r2SCAN predicts that NbMo3 in Immm (remark: without LO-TO splitting) has a highest phonon wavenumber at q = 0 (without LO–TO splitting) of 268 cm-1.
PBEsol gives SnNb4Ge5 in R3m, #160 (remark: without LO-TO splitting) a highest phonon wavenumber at q = 0 (without LO–TO splitting) of 261 cm-1.
MACE-MPA-0 (machine-learned potential) predicts that La6MnZnN2 in I4/mmm, #139 ((110) in-plane biaxial strain of -2.4%) (remark: without LO-TO splitting) has a highest phonon wavenumber at q = 0 (without LO–TO splitting) of 309 cm-1.
MACE-MPA-0 (machine-learned potential) gives NaO2Cl in C2/c (remark: without LO-TO splitting) a highest phonon wavenumber at q = 0 (without LO–TO splitting) of 785 cm-1.
PBEsol gives InSb-IV in Cmcm (+1.2% uniaxial strain along [001]) (remark: without LO-TO splitting) a highest phonon wavenumber at q = 0 (without LO–TO splitting) of 134 cm-1. As measured, unstrained InSb (F-43m) has a highest zone-centre phonon of 184.8 cm⁻¹.
SevenNet-0+D3(BJ) (machine-learned potential) predicts that GaB3As3Sb in P3m1 (remark: without LO-TO splitting) has a highest phonon wavenumber at q = 0 (without LO–TO splitting) of 641 cm-1.
PET-MAD-S 1.6 (machine-learned potential) predicts that Rb2AgInI4 in P2/m (remark: without LO-TO splitting) has a highest phonon wavenumber at q = 0 (without LO–TO splitting) of 103 cm-1.
PBEsol predicts that β-cristobalite SiO2 in I-42d, #122 ([110]–[001] shear strain: +1.2%) (remark: without LO-TO splitting) has a highest phonon wavenumber at q = 0 (without LO–TO splitting) of 1110 cm-1. Measurements on unstrained SiO2 (P42/mnm) find a highest zone-centre phonon of 966.2 cm⁻¹ (Raman).
LDA gives NiGe in P63/mmc, #194 (constrained to the NiSn lattice) (remark: without LO-TO splitting) a highest phonon wavenumber at q = 0 (without LO–TO splitting) of 235 cm-1.
r2SCAN predicts that YScIn2N4 in P4/mmm, #123 (remark: without LO-TO splitting) has a highest phonon wavenumber at q = 0 (without LO–TO splitting) of 512 cm-1.
PBEsol predicts that Ti4BN3 in Pm-3m (remark: without LO-TO splitting) has a highest phonon wavenumber at q = 0 (without LO–TO splitting) of 672 cm-1.
BEEF-vdW gives HfPd2Sn in Fm-3m, #225 (constrained to the LiPd2Sn lattice) (remark: without LO-TO splitting) a highest phonon wavenumber at q = 0 (without LO–TO splitting) of 178 cm-1.
BEEF-vdW gives Sr2CaPbTe4 in P2/m, #10 (uniaxially strained by +1.5% along [001], zero transverse strain) (remark: without LO-TO splitting) a highest phonon wavenumber at q = 0 (without LO–TO splitting) of 164 cm-1.
PET-OMat-S (machine-learned potential) predicts that CsRbK2ZnAs2 in R3m, #160 (remark: without LO-TO splitting) has a highest phonon wavenumber at q = 0 (without LO–TO splitting) of 308 cm-1.
PBEsol gives rock-salt InP (remark: without LO-TO splitting) a highest phonon wavenumber at q = 0 (without LO–TO splitting) of 173 cm-1. Measurements on InP (zinc blende, F-43m) find a highest zone-centre phonon of 305 cm⁻¹ (single crystal, 300 K, Raman scattering).
PBEsol gives AlIr2Sn2 in P-3m1 (remark: without LO-TO splitting) a highest phonon wavenumber at q = 0 (without LO–TO splitting) of 290 cm-1.
LDA predicts that CdTe ([001]–[110] shear strain: +4.5%) (remark: without LO-TO splitting) has a highest phonon wavenumber at q = 0 (without LO–TO splitting) of 154 cm-1. As measured, unstrained CdTe (F-43m) has a highest zone-centre phonon of 141 cm⁻¹ (Raman scattering).
r2SCAN predicts that In3AlP3Bi in Cm, #8 (remark: without LO-TO splitting) has a highest phonon wavenumber at q = 0 (without LO–TO splitting) of 392 cm-1.
PET-MAD-S 1.6 (machine-learned potential) gives Li2TiF6 in Fm-3m, #225 (remark: without LO-TO splitting) a highest phonon wavenumber at q = 0 (without LO–TO splitting) of 664 cm-1.
LDA gives MgCuP in P4/nmm, #129 (remark: without LO-TO splitting) a highest phonon wavenumber at q = 0 (without LO–TO splitting) of 354 cm-1.
r2SCAN predicts that In4Ga3P3As4 in R3m (remark: without LO-TO splitting) has a highest phonon wavenumber at q = 0 (without LO–TO splitting) of 362 cm-1.
AM05 predicts that Sc2CH2 in P-3m1, #164 (remark: without LO-TO splitting) has a highest phonon wavenumber at q = 0 (without LO–TO splitting) of 1132 cm-1.
r2SCAN+D3(BJ)-ATM predicts that LaBiSc2O6 in R3, #146 (remark: without LO-TO splitting) has a highest phonon wavenumber at q = 0 (without LO–TO splitting) of 686 cm-1.
PBEsol gives Hg3Zn2Te5 in I-4m2, #119 (-1.2% axial strain in the [001] direction) (remark: without LO-TO splitting) a highest phonon wavenumber at q = 0 (without LO–TO splitting) of 178 cm-1.
PBEsol gives Pb4CdTe5 in I4/mmm (remark: without LO-TO splitting) a highest phonon wavenumber at q = 0 (without LO–TO splitting) of 125 cm-1.
PBEsol gives BeZnS2 in I-42d, #122 (remark: without LO-TO splitting) a highest phonon wavenumber at q = 0 (without LO–TO splitting) of 569 cm-1.
HSE06 predicts that MgCu2SiTe4 in I-42m (remark: without LO-TO splitting) has a highest phonon wavenumber at q = 0 (without LO–TO splitting) of 370 cm-1.
r2SCAN predicts that InAl3SbAs3 in P3m1, #156 (remark: without LO-TO splitting) has a highest phonon wavenumber at q = 0 (without LO–TO splitting) of 375 cm-1.
PET-OMAD-S (machine-learned potential) gives BeCu2SiTe4 in I-42m, #121 (remark: without LO-TO splitting) a highest phonon wavenumber at q = 0 (without LO–TO splitting) of 469 cm-1.
PET-OMat-S (machine-learned potential) gives OsPdAs in F-43m, #216 (remark: without LO-TO splitting) a highest phonon wavenumber at q = 0 (without LO–TO splitting) of 237 cm-1.
r2SCAN gives CaZr2TeO8 in Cmmm (remark: without LO-TO splitting) a highest phonon wavenumber at q = 0 (without LO–TO splitting) of 793 cm-1.
r2SCAN gives InGa5Sb4As2 in P1, #1 (remark: without LO-TO splitting) a highest phonon wavenumber at q = 0 (without LO–TO splitting) of 252 cm-1.